compound & space group & lab value & method & volume per atom [Å³/atom] \\
\hline
AgO4I & I-42m & AgO4I (I41/a): volume 14.51 Å³/atom (diffraction) & PBE+D3(BJ) & 16.4 \\